{"compound": "CIN", "space_group": "R3m", "method": "r2SCAN+D3(BJ)", "Hill shear modulus [GPa]": 6.49, "E_Hill [GPa]": 16.22, "elastic modulus C11 [GPa]": 11.68, "elastic modulus C12 [GPa]": 3.82, "elastic modulus C13 [GPa]": 1.60}
{"compound": "Al3Cu3Ir2", "space_group": "P3m1", "system": "+1.5% biaxial strain in the (0001) plane", "method": "LDA", "V/N [Å³ per atom]": 14.1}
{"compound": "Al6PSb5", "space_group": "Pmmm", "method": "LAK", "theoretical band gap E_g [eV]": 0.00}
{"compound": "LaGaAsBi", "space_group": "C222_1", "system": "on the lattice of LaGaSbBi", "method": "HSE06", "theoretical band gap E_g [eV]": 0.00}
{"compound": "Fe5Te8", "space_group": "C2/m", "system": "on the lattice of V5Te8", "method": "PBEsol+DMFT", "largest screened d-shell local moment in the paramagnetic phase [μB]": 2.018, "max. instantaneous d moment [μB]": 2.402, "effective mass enhancement": 2.767}
{"compound": "C2HCl5", "space_group": "Pnma", "system": "+2.4% uniaxial strain along [001]", "method": "r2SCAN+D3(BJ)", "hole eff. mass (directional harmonic avg.) [m_0]": 3.936}
{"compound": "CuAu2Ge4", "space_group": "R-3m", "method": "BEEF-vdW", "average DOS within approximately ±0.2 eV of the Fermi level [states/eV per atom]": 0.439}
{"compound": "AsTe2", "space_group": "C2/m", "method": "HSE06+D3(BJ)", "remark": "doubtful: the k-points may have missed a band edge, or a crossing of bands", "theoretical minimum vertical band gap [eV]": 0.679}
{"compound": "TaRuCoGa", "space_group": "F-43m", "system": "+1% biaxial strain in the (111) plane", "method": "OFR2", "average DOS within approximately ±0.2 eV of the Fermi level [states/eV per atom]": 0.374, "Fermi-surface average of v_F [10⁵ m/s]": 3.335, "spin polarisation near the Fermi level [%]": 98.48, "largest local magnetic moment (spin contribution) [μB]": 0.937, "energy difference ΔE with respect to the unstrained lattice [meV per atom]": 3.221, "mean in-plane stress (negative in compression) [GPa]": 4.226}
{"compound": "ScHg2RbTe4", "space_group": "I222", "system": "+1.5% shear strain between [010] and [100]", "method": "GLLB-SC", "hole eff. mass (directional harmonic avg.) [m_0]": 1.329}
{"compound": "HgCaGe", "space_group": "Pnma", "method": "r2SCAN", "remark": "doubtful", "index of refraction at 589 nm": 4.261, "absorption index k at 589 nm": 3.691}
{"compound": "Y2C3", "space_group": "I-43d", "method": "HSE06", "theoretical band gap E_g [eV]": 0.00, "lab value": "band gap 0 eV (a metal, no gap)"}
{"compound": "CdAu2SiS3Te", "space_group": "Cm", "method": "TPSSh", "theoretical band gap E_g [eV]": 0.92}
{"compound": "ZnMnF4", "space_group": "P2_12_12", "method": "HSE06", "largest local magnetic moment (spin contribution) [μB]": 4.455, "total-energy difference E − E(ordered Pnc2) [meV per atom]": 1.548}
{"compound": "Si3Ge4", "space_group": "C2/m", "system": "at 1 GPa", "method": "SCAN", "remark": "doubtful", "electron band mass [m_0]": 0.26}
{"compound": "Ga2CaSr2As4", "space_group": "C2/m", "system": "-2.4% biaxial strain in the (001) plane", "method": "MACE-MPA-0 (machine-learned potential)", "energy difference ΔE with respect to the unstrained lattice [meV per atom]": 8.251, "mean in-plane stress (negative in compression) [GPa]": -2.229}